DFT results

Q: What does r²SCAN+rVV10 give for a neutral H interstitial in Sn2S2SeTe (P3m1) (36-atom cell, from the pure elements)?
A: The E_form is 0.40 eV.

Measurements on AlAs (F-43m) find an ionisation energy of 6 eV.
Q: What does HSE06 give for a (10-10)-oriented wurtzite AlAs surface (P6_3mc) (d_slab = 10.4 Å)?
A: The ionisation energy is 5.79 eV.

Task: estimate the PBEsol result for a (010)-oriented ordered Hf0.5Zr0.5O2 surface (Cmmm) (d_slab = 13.8 Å).
Answer: ionisation energy 7.26 eV

Q: What does rVV10 give for V substituting for Mo in WMoSTe3 (P3m1) (1 in 4)?
A: The cell length a is 3.495 Å, the cell parameter along the c axis is 13.77 Å, the average distance from the dopant site to its 6 nearest neighbors is 2.702 Å and the volume change per atom is -0.202 %.

Q: What does r²SCAN give for a Cl-for-C substitution (ClC) (next to 1 Nb, 4 Ta and 1 Ti) in TiNb3Ta2C6 (Pm) (16.7% Cl-doped)?
A: The cell length a is 5.684 Å, the b-axis lattice constant is 3.207 Å, the cell parameter along the c axis is 7.975 Å, the average distance from the dopant site to its 6 nearest neighbors is 2.582 Å and the volume change per atom is 9.608 %.

Task: estimate the PET-OMAD-S+D3(BJ) (machine-learned potential) result for ordered In0.375Ga0.625Se (Cm).
Answer: incompressibility 37 GPa

Q: What does HSE06@PBE give for ZnCd2MgS2O2 (Amm2)?
A: The calculated electronic band gap is 2.23 eV.

Q: What does r²SCAN give for a freestanding sheet of CrPS4 (C2/m) (layer number N = 1)?
A: The maximum spin magnetic moment on a single atom is 2.972 μB.

Q: What does AM05 give for Al2Ga4P5N (C2)?
A: The calculated largest spacing between adjacent energy levels near the Fermi level is 0.952 eV and the calculated ε(lowest unoccupied) − ε(highest occupied) is 0.952 eV.

Q: What does PBEsol give for the (110) surface of MnFePdNi (P4mm) (5.7 Å film)?
A: The average DOS within approximately ±0.2 eV of the Fermi level is 0.811 states/eV per atom, the spin polarization near the Fermi level is -50.92 % and the maximum spin magnetic moment on a single atom is 3.847 μB.

Task: estimate the PBEsol result for NiFeB2 (Pmc2_1).
Answer: cell length a 3.042 Å, b-axis lattice constant 3.908 Å, cell parameter along the c axis 5.196 Å, density ρ 7.320 g/cc, average nearest-neighbour interatomic distance 1.953 Å and shortest interatomic contact 1.836 Å

Q: What does PBE give for ordered Mo0.5W0.5O3 (P4mm)?
A: The cell length a is 5.314 Å and the cell parameter along the c axis is 4.106 Å.

Q: What does vdW-DF-C09 give for a (010)-oriented orthorhombic TaLaO4 surface (d_slab = 15.0 Å)?
A: The calculated electronic band gap is 3.19 eV.

Q: What does PET-OMat-S (machine-learned potential) give for Ta5WNb2C6 (Pm)?
A: The transverse sound velocity vt of the polycrystalline aggregate is 2.865 km s⁻¹ and the θD from the mean sound velocity is 413.4 K.

Q: What does PBE give for a (110)-oriented ordered Ge0.5Si0.5O2 surface (C222_1) (d_slab = 10.2 Å)?
A: The ionisation energy is 8.33 eV.

Q: What does PBE give for a (11-20)-oriented hexagonal WSi2 surface (P6_422) (d_slab = 10.0 Å)?
A: The surface formation energy is 1.96 J/m2.

In experiments on ZnS (cubic, F-43m), the electron affinity is 3.9 eV (298 K).
Task: estimate the PBEsol result for the (11-20) surface of 9R-ZnS (R3m) (5.7 Å film).
Answer: conduction band minimum below the vacuum level 3.44 eV

Task: estimate the PBE result for RuVO4 (Cmmm).
Answer: volume per atom 10.2 Å3/atom

Task: estimate the PBE result for neutral H in an interstitial position (H_i) in Ga2NP (R3m) (simulation box of 28 atoms) (remark: doubtful).
Answer: average DOS within approximately ±0.4 eV of the Fermi level 0.096 states/eV per atom

Q: What does LDA give for a Bi-for-Pb substitution (BiPb) in Zr2PbBaO6 (Pmm2) (1 out of 4) (remark: doubtful)?
A: The cell spin magnetic moment is 0.481 μB and the maximum spin magnetic moment on a single atom is 0.206 μB.

Task: estimate the PBE result for a (001)-oriented Ni3Fe2Mn surface (P2/m) (d_slab = 18.2 Å).
Answer: average DOS within approximately ±0.2 eV of the Fermi level 0.893 states/eV per atom, spin polarization near the Fermi level -10.11 % and maximum spin magnetic moment on a single atom 2.898 μB

Q: What does PBEsol give for a (10-10)-oriented alpha-Li3N surface (d_slab = 12.5 Å)?
A: The ionisation energy is 2.83 eV.

Task: estimate the r²SCAN+D3(BJ)-ATM result for an As-for-Bi substitution (AsBi) in beta-PdBi2 ((001)-oriented, in-plane biaxial strain of -1.2%, 1 of 18 sites doped).
Answer: average DOS within approximately ±0.4 eV of the Fermi level 0.392 states/eV per atom

Task: estimate the r²SCAN+D3(BJ) result for I substituting for Se (3-fold site) in BiSbSeTe2 (Cm) (1 in 6) (remark: doubtful).
Answer: ΔE_sub 0.02 eV

Q: What does LDA give for a (010)-oriented AlAgSSe surface (Cc) (d_slab = 8.2 Å)?
A: The conduction band minimum below the vacuum level is 4.23 eV.

Task: estimate the PBE result for neutral interstitial Al (Al_i) in wurtzite AlN (P6_3mc) (biaxial ε∥ = -1.5% on (0001), 36 atoms/cell) (remark: doubtful: the moment doesn't fit the electron count, so bands are partly filled on this k-mesh).
Answer: cell spin magnetic moment 0.704 μB and maximum spin magnetic moment on a single atom 0.031 μB

Q: What does PET-MAD-S 1.6+D3(BJ) (machine-learned potential) give for a (010)-oriented Al2GaInN4 surface (Cm) (d_slab = 4.9 Å)?
A: The surface formation energy is 2.21 J/m2.

Measurements on SnSb (Fm-3m) find a volume of 28.79 Å³/atom (diffraction).
Q: What does MACE-MPA-0 (machine-learned potential) give for rock-salt SnSb?
A: The volume per atom is 29.3 Å3/atom.

Measurements on In0.5Ga0.5As (alloy, F-43m) find a band gap of 0.72 eV (polycrystal, 300 K, direct, n = 5e16 to 2.5e18 cm-3, photoconductivity).
Q: What does HSE03 give for a (11-20)-oriented ordered In0.5Ga0.5As surface (P3m1) (d_slab = 4.2 Å)?
A: The calculated minimum direct band gap is 2.244 eV.

Q: What does PBEsol give for a Si-for-Al substitution (SiAl) (site 1 of 2) in Al2Ga2AsSb3 (R3m) (1 out of 8)?
A: The cell length a is 4.273 Å, the cell parameter along the c axis is 41.79 Å, the average distance from the dopant site to its 4 nearest neighbors is 2.631 Å and the volume change per atom is 0.054 %.

Task: estimate the revTPSS result for a neutral Sb monovacancy (VSb) in AlInNSb (R3m) (simulation box of 28 atoms).
Answer: average DOS within approximately ±0.4 eV of the Fermi level 0.202 states/eV per atom

Q: What does HSE06+D3(BJ) give for In3Al2As4Sb (Cm)?
A: The calculated minimum direct band gap is 1.173 eV.